crystal & space group & functional & remark & result & observed \\
\hline
NpBa$_{2}$KS$_{5}$ & Immm & r2SCAN+rVV10 & - & V$_{zz}$(K) 1.22 ×10²¹ V/m²; asymmetry parameter of the electric field gradient at K 0.31; K quadrupolar coupling magnitude 1.77 MHz; highest K NQR frequency 0.901 MHz; V$_{zz}$(Ba) -7.20 ×10²¹ V/m²; asymmetry parameter of the electric field gradient at Ba 0.21 & - \\
Sc3SnO & P4/mbm & r²SCAN & - & modulus of elasticity in shear 51.7 GPa; Young's modulus 133 GPa; negative ratio of transverse to axial strain 0.29; calculated density 5.07 g/cm3; bulk modulus B 101 GPa; Ranganathan–Ostoja-Starzewski anisotropy index 0.60 & - \\
ScFe2Al4 & I4/mmm & r²SCAN & - & Sc 3d PDOS at E$_{F}$ (states/eV/Sc atom) 1.16; Fe 3d PDOS at E$_{F}$ (states/eV/Fe atom) 0.81; Al 3p PDOS at E$_{F}$ (states/eV/Al atom) 0.17 & - \\
IrRhLaSb$_{2}$ & P4/nmm & r²SCAN & - & average Bader charge of La 1.61 e; average Bader charge of Rh -0.68 e; average Bader charge of Ir -1.33 e; average Bader charge of Sb 0.20 e & - \\
K2Mo3O10 & C2/c & r²SCAN & - & bulk modulus B$_{0}$ 25 GPa & - \\
Bi$_{2}$O$_{6}$C$_{4}$ & C2/m & r2SCAN+rVV10 & - & minimum C–O interatomic distance 1.25 Å; minimum Bi–O interatomic distance 2.12 Å & - \\
CsCoS$_{2}$O$_{8}$ & P$\bar{1}$ & r2SCAN+U & - & stiffness coefficient c$_{24}$ -3.0 GPa; stiffness coefficient c$_{25}$ -1.6 GPa; stiffness coefficient c$_{26}$ 2.8 GPa; stiffness coefficient c$_{34}$ -0.9 GPa; stiffness coefficient c$_{35}$ -0.2 GPa; stiffness coefficient c$_{36}$ 0.1 GPa & - \\
Ni$_{12}$Ho$_{2}$As$_{7}$ & P$\bar{6}$ & r²SCAN & - & average Bader charge of Ho 1.64 e; average Bader charge of Ni 0.04 e; average Bader charge of As -0.53 e & - \\
Sn$_{4}$CuIr$_{3}$Ba$_{2}$ & P$\bar{4}$m2 & r²SCAN & - & Cu quadrupolar coupling magnitude 14.9 MHz; highest Cu NQR frequency 7.44 MHz & - \\
Rh$_{7}$Yb$_{4}$As$_{6}$ & Im$\bar{3}$m & r²SCAN & - & unscreened Drude ħω_p 2.17 eV; lowest volume plasmon energy E$_{p}$ 17.80 eV; solar absorptivity of the opaque material 45 %; visible light transmission (VLT) through a 10 nm film 26 %; average interband contribution to Im(ε) in the 800–2500 nm range 35 & - \\
Ga$_{3}$Rh$_{4}$Mg & Pmmm & r²SCAN & - & unscreened Drude ħω_p 4.56 eV; lowest unscreened intraband plasma energy over electric-field directions 4.39 eV; lowest volume plasmon energy E$_{p}$ 19.28 eV; solar absorptivity of the opaque material 46 %; visible light transmission (VLT) through a 10 nm film 25 %; energy width ΔE of the hyperbolic window 0.00 eV & - \\
K4ZnO3 & P-1 & r²SCAN & - & stiffness coefficient c$_{24}$ 1.3 GPa; stiffness coefficient c$_{25}$ -1.9 GPa; stiffness coefficient c$_{26}$ -3.4 GPa; stiffness coefficient c$_{34}$ -2.5 GPa; stiffness coefficient c$_{35}$ 0.8 GPa; stiffness coefficient c$_{36}$ -5.6 GPa & - \\
Sn$_{2}$Na$_{2}$CsCl$_{7}$ & Imm2 & r2SCAN+rVV10 & - & CBM effective mass 0.56 mₑ & - \\
Sc2MgZr2 & P-3m1 & r²SCAN & - & energy width ΔE of the hyperbolic window 0.00 eV; average interband contribution to Im(ε) in the 800–2500 nm range 47 & - \\
GaZn$_{4}$Mg & F$\bar{4}$3m & r²SCAN & - & σ$_{abs}$/V for a small spherical nanoparticle in water at λ = 400–700 nm 4.6 μm²/μm³; σ$_{abs}$/V for a small spherical nanoparticle in water at λ = 700–1350 nm 1.1 μm²/μm³ & - \\
titanium disulphide & I4/m & r²SCAN & - & r2SCAN-calculated gap in the absence of spin-orbit effects 0.52 eV & TiS2 (CdI2 type, P-3m1): band gap = 0.3 eV (single crystal) \\
Ta4W3Al & Pmmm & r²SCAN & - & energy width ΔE of the hyperbolic window 0.00 eV; average interband contribution to Im(ε) in the 800–2500 nm range 38 & - \\
CaMnO3 & Cmcm & HSE & - & theoretical lowest direct bandgap 2.01 eV & CaMnO3 (Pnma): optical gap = 1.55 eV (at room temperature, from the onset of optical conductivity) \\
IrRuY$_{2}$ & Fm$\bar{3}$m & r²SCAN & - & unscreened Drude ħω_p 6.46 eV; lowest volume plasmon energy E$_{p}$ 11.02 eV; plasmonic figure of merit −ε′/ε″ at 633 nm 0.66; solar absorptivity of the opaque material 39 %; visible light transmission (VLT) through a 10 nm film 45 %; average interband contribution to Im(ε) in the 800–2500 nm range 21 & - \\
CaGeSi & C2/m & r²SCAN & - & imaginary part of the interband dielectric function at 3 eV 20; imaginary part of the interband dielectric function at 5 eV 11 & - \\
AuAg$_{3}$La & P2$_{1}$/m & r²SCAN & - & bulk modulus B$_{0}$ 84 GPa & - \\
CrNiRuRh & Pmmm & r²SCAN & - & average Bader volume per Cr atom 9.8 Å³; average Bader volume per Ni atom 11.3 Å³; average Bader volume per Ru atom 15.1 Å³; average Bader volume per Rh atom 15.4 Å³ & - \\
Tl2FeCl2F2 & C2/m & r2SCAN+U+rVV10 & - & CBM effective mass 0.42 mₑ & - \\
SnAgZr$_{2}$ & P4/mmm & r²SCAN & - & modulus of elasticity in shear 34.1 GPa; Young's modulus 92.7 GPa; negative ratio of transverse to axial strain 0.36; calculated density 8.10 g/cm3; bulk modulus B 108 GPa; Ranganathan–Ostoja-Starzewski anisotropy index 2.6 & - \\
WO$_{5}$Te & Cc & HSE & - & theoretical lowest direct bandgap 3.70 eV; theoretical energy gap including spin-orbit interaction 3.57 eV; theoretical E$_{g}$^dir (with SOC) 3.66 eV & - \\
Al$_{3}$Ga$_{3}$Y$_{2}$ & R$\bar{3}$m & r²SCAN & - & bulk modulus B$_{0}$ 72 GPa & - \\
Cr$_{5}$Se$_{6}$S$_{2}$ & P$\bar{3}$m1 & r²SCAN & - & volume 19.9 Å³/atom & - \\
Bi$_{2}$InLa & P4/mmm & r2SCAN+rVV10 & - & DOS at E$_{F}$ with SOC 0.49 per eV per atom & - \\
PbCa$_{2}$Cs$_{3}$F$_{9}$ & P$\bar{3}$m1 & r²SCAN & - & m$_{h}$ (∥ ab) 15 mₑ; c-axis hole mass m$_{h}$,c 45 mₑ & - \\
Y5ZrRh6 & Immm & r²SCAN & - & theoretical band gap E$_{g}$ 0.00 eV & - \\
VK$_{2}$Te$_{3}$ & P$\bar{1}$ & r2SCAN+rVV10 & - & average Bader volume per K atom 23.1 Å³; average Bader volume per V atom 13.3 Å³; average Bader volume per Te atom 53.4 Å³ & - \\
Hf6Ru7Ga16 & Fm-3m & r²SCAN & metallic, and in good metals electrons carry most of the heat & ratio of bulk to shear moduli (K/G) 2.54; longitudinal wave velocity 4.77 km s⁻¹; transverse sound velocity 2.42 km s⁻¹; Debye velocity 2.71 km s⁻¹; Θ$_{D}$ 322 K; theoretical minimum κ$_{L}$ 0.85 W/m-K & - \\